Computed values

intermetallic ZrNi2Sn (space group P6_3/mmc) by DFT-r2SCAN → density 8.578 g/cm3, mean NN distance 2.611 Å, a-axis length 4.247 Å, c lattice constant 8.113 Å, average nearest-neighbor distance at the 6-coordinate Sn site 2.560 Å; vs expt.: ZrNi2Sn (MnCu2Al type (Heusler), Fm-3m): density = 8.82 g/cm³ (X-ray density, X-ray powder diffraction)
K2Ba2BiSb (space group P-4m2), 1 + 1 superlattice by DFT-PBEsol → polycrystalline shear modulus in the Voigt-Reuss-Hill approximation 9.35 GPa, Young's modulus (Voigt–Reuss–Hill average) 24.25 GPa, polycrystalline Poisson's ratio ν (Hill average) 0.296, longitudinal acoustic velocity (polycrystalline average) 2.800 km s⁻¹, polycrystalline transverse sound velocity 1.507 km s⁻¹, Debye temperature from elastic constants 139.9 K
lithium magnesium zinc hydride (Li2MgZnH6) (space group R3), at p = 12 GPa by DFT-r2SCAN → static εr 10.9
intermetallic Ru2NiAl3 (space group P-3m1) by SevenNet-0 (machine-learned potential) → softest optical mode frequency at q = 0 (negative if unstable) 84.43 1/cm
NaAgF6 (space group R-3), +2% uniaxial strain along [1-100], other dimensions held by GW (G₀W₀@HSE06) → calculated E_gap 6.10 eV
Zn3Be3S5Se (space group P3m1) by DFT-PBEsol (remark: without LO-TO splitting) → top zone-centre optical mode 621 1/cm
V2Ti2CN (space group Imm2) by DFT-PBEsol → electrical resistivity at 300 K 29.6 uOhm cm
lithium gallium scandium oxide (Li2GaScO4) (space group P2/m) by DFT-PBEsol → compression modulus 122 GPa
intermetallic MgTiPd2 (space group Fm-3m) by DFT-HSE06 (remark: without LO-TO splitting) → top zone-centre optical mode 291 1/cm
cubic perovskite BaSiO3 by DFT-r2SCAN → softest optical mode frequency at q = 0 (negative if unstable) -130.4 1/cm
intermetallic Pd3AuSn2 (space group P-3m1) by DFT-PBEsol → mean atomic volume 17.0 Å^3/atom
cadmium cobalt phosphide (CdCo2P2) (space group I4/mmm), +0.75% isotropic strain within the (100) plane by PBEsol+DMFT → largest persistent d-electron local moment in the paramagnet 0.197 μ_B, max. instantaneous d moment 1.362 μ_B, quasiparticle mass enhancement 1/Z 1.375
titanium niobium aluminum nitride (TiNbAlN) (space group P-6m2) by PBEsol+DMFT → largest persistent d-electron local moment in the paramagnet 0.116 μ_B, max. instantaneous d moment 1.688 μ_B, quasiparticle mass enhancement 1/Z 1.137
Ba4Se3Te (space group I4/mmm) by PET-MAD-S 1.6+D3(BJ) (machine-learned potential) → softest optical mode frequency at q = 0 (negative if unstable) 49.77 1/cm
Cu4SnSiS6 (space group Cm) by HISS → calculated E_gap 2.20 eV; vs expt.: Cu2Sn0.5Si0.5S3 (alloy, Cc): band gap = 1.4 eV
Tl4As3Bi (space group Amm2) by PET-OMAD-S (machine-learned potential) → polycrystalline shear modulus in the Voigt-Reuss-Hill approximation 13.67 GPa, Young's modulus (Voigt–Reuss–Hill average) 36.74 GPa, polycrystalline Poisson's ratio ν (Hill average) 0.344, longitudinal acoustic velocity (polycrystalline average) 2.687 km s⁻¹, polycrystalline transverse sound velocity 1.311 km s⁻¹, Debye temperature from elastic constants 137.2 K
Ga2In2BAs5 (space group I-4m2), uniaxially strained by +1.5% along [110] by DFT-r2SCAN → a-axis length 3.988 Å, c lattice constant 29.00 Å, density 5.434 g/cm3, mean NN distance 2.421 Å, min. In–1NN distance 2.593 Å, maximum first-shell In–neighbour separation r_max 2.602 Å
barium hafnium bismuth oxide (BaHfBi2O8) (space group C2/m) by MACE-MPA-0 (machine-learned potential) → formation energy per atom -1.88 eV atom⁻¹
ZrZnSn2 (space group P4/mmm), on the lattice of ZrZnAl2 by optB88-vdW → calculated E_gap 0.00 eV
delafossite YCuO2 (space group R-3m), +4.5% shear strain between [11-20] and [1-100] by HSEsol → calculated E_gap 3.78 eV; vs expt.: unstrained YCuO2 (phase not stated): optical gap = 3.5 eV
ZrHf2Se4Te2 (space group P3m1) by optB88-vdW (remark: doubtful: it includes the strain energy of another functional's geometry) → formation energy per atom -1.21 eV atom⁻¹
AlIn2NAs2 (space group P3m1) by DFT (LDA) → softest optical mode frequency at q = 0 (negative if unstable) 46.37 1/cm
barium ruthenium nickel arsenide (BaRuNiAs2) (space group I-4m2) by SevenNet-0 (machine-learned potential) (remark: doubtful: it relaxed to a cell whose proportions differ from the given one's by over 8%; without LO-TO splitting) → top zone-centre optical mode 214 1/cm
Mg2ScPd3 (space group P4/mmm), -1.5% uniaxial strain along [110] by DFT-r2SCAN → average Poisson strain 0.424 %
Zr3PdAl3Ge2 (space group P-62m) by DFT-r2SCAN → calculated E_gap 0.00 eV
L12 Cu3Ag, in the unit cell of PdCu3 by DFT (LDA) (remark: doubtful) → mean magnitude of the group velocity on the Fermi surface 8.923 10⁵ m/s
GaB2Sb3 (space group P3m1) by DFT-PBEsol → mean atomic volume 21.0 Å^3/atom
C2ZnN2S2 (space group P21/c) by PBEsol+D3(BJ)+U (remark: doubtful) → reciprocal of the direction-averaged inverse hole effective mass 3.004 m0
potassium sodium tin oxide (K2Na2SnO4) (space group C2/m) by DFT (LDA) → conduction-band effective mass 0.34 m0
Ge5C (space group P3m1) by r2SCAN+SOC → density of electronic states g(E) within roughly 0.2 eV on either side of the Fermi level 0.063 states/eV per atom
molybdenum silicide (MoSi) (space group P4/nmm) by N12 → calculated E_gap 0.00 eV
AuGeAs2 (space group C2/m), -0.75% biaxial strain in the (010) plane by DFT-r2SCAN → density of electronic states g(E) within roughly 0.2 eV on either side of the Fermi level 0.307 states/eV per atom, mean magnitude of the group velocity on the Fermi surface 9.342 10⁵ m/s, strain energy 0.911 meV atom⁻¹, average in-plane stress (tensile positive) -1.044 GPa